DFT results

Mn2NiZnC (P4/mmm, tetragonal) | vdW-DF2 | V/N 12 Å³ per atom
Cd4Zn2S3Te3 (P3m1, trigonal) | PET-OMat-S+D3(BJ) (machine-learned potential) | V/N 28 Å³ per atom
HfTi2Te6 (P-31m) | rev-vdW-DF2 | V/N 28 Å³ per atom
Y3GaO6 (Cmc21), +0.8% uniaxial strain along [100] | PBEsol | V/N 13 Å³ per atom
gamma-MoC (P-6m2, hexagonal), +0.75% (0001) biaxial strain | LDA | V/N 10 Å³ per atom
ordered Mg0.5Zn0.5S0.75Se0.25 (R-3m, rhombohedral) | r2SCAN | V/N 18 Å³ per atom
ordered AuAl0.5Ga0.5S0.5Se1.5 (P1, triclinic) | LDA | V/N 22 Å³ per atom
K4CdCl6 (R-3c, rhombohedral) | r2SCAN | V/N 29 Å³ per atom; vs experiment: volume 28.41 Å³/atom (diffraction)